First-principles data

With r²SCAN, we obtain for a lead atom occupying a platinum lattice site (Pb_Pt) in tetragonal CaPt2O4 (P42/mmc) (1 of 8 replaced) a substitution energy of 0.08 eV.
With PET-OMAD-S+D3(BJ) (machine-learned potential), we obtain for In2AlGa3Se6 (Cm) a shear modulus (Hill average) of 18.17 GPa, a Young's modulus (Hill average) of 46.04 GPa, a highest zone-centre vibration of the computed cell of 385.6 cm⁻¹, an energy of mixing from InGa2Se3 and InAl2Se3 in the C2/m structure of -2.824 meV/atom and a Poisson's ratio (Hill average) of 0.267.
With HSE06, we obtain for Al substituting for Ga (next to 2 Co and 3 Ga) in LaCoGa6 (P4/mmm) (1 in 24) a density of states within about 0.4 eV of the Fermi level of 0.269 states/eV per atom.
With HSE06, we obtain for a copper atom occupying an iridium lattice site (Cu_Ir) (site 5 of 5) in orthorhombic Nb5Ir7 (Pmm2) (1 of 14 replaced) a substitution energy of 1.17 eV.
Calculations on a tetragonal FePtNi2(100) slab (I-4m2) (film thickness 5.4 Å) with HSE06 yield a work function of 4.44 eV.
Calculations on AgCuAu2Sn2 (Cmme) with vdW-DF3-opt2 (remark: doubtful: it includes the strain energy of another functional's geometry) yield a formation energy of -0.08 eV/atom.
With r2SCAN+rVV10, we obtain for a neutral scandium antisite on the germanium site (Sc_Ge) in rhombohedral Sc2GeTe (R-3m) (cell size N_atoms = 28) a density of states within about 0.4 eV of the Fermi level of 0.484 states/eV per atom.
With mBEEF, we obtain for hexagonal ScZn2 (P6/mmm) a density of states within about 0.4 eV of the Fermi level of 0.624 states/eV per atom.
Calculations on NaCaNi4In4 (P-1) with GAM yield a volume of 21.5 Å³/atom.
With HSE06, we obtain for the (010) surface of Ba2Bi2O2Te3 (C2/m) (4.3 Å film) an electron affinity of 2.70 eV.
With rMGGAC, we obtain for Ag3PSe4 (I-42m) a mean electron effective mass of 0.18 m_e.
Calculations on a bismuth atom occupying a tellurium lattice site (Bi_Te) (site 2 of 2) in hexagonal WMo2Se2Te4 (P-6m2) (1 of 16 replaced) with r2SCAN+rVV10 (remark: doubtful: the moment doesn't fit the electron count, so bands are partly filled on this k-mesh) yield a net spin moment of the cell of 0.750 μB and a largest spin moment on one atom of 0.127 μB.
Calculations on tetragonal LaNbPO (P4/nmm) with PBEsol yield a density of states within about 0.4 eV of the Fermi level of 0.387 states/eV per atom.
Calculations on monoclinic Sn3Pt2S10 (C2/m) with vdW-DF-cx yield a computed widest gap near the Fermi level of 1.313 eV and a computed gap between filled and empty levels of 1.313 eV.
With PBEsol, we obtain for Ge substituting for In (site 2 of 4) in In7P5As2 (I-4m2) (1 in 14) (remark: doubtful) a substitution energy of 0.89 eV.
Calculations on monoclinic Ca2Ta2O7 (C2/m) with r²SCAN yield a volume of 16.0 Å³/atom. Measurements on Ca2Ta2O7 (Fd-3m) find a volume of 12.67 Å³/atom (diffraction).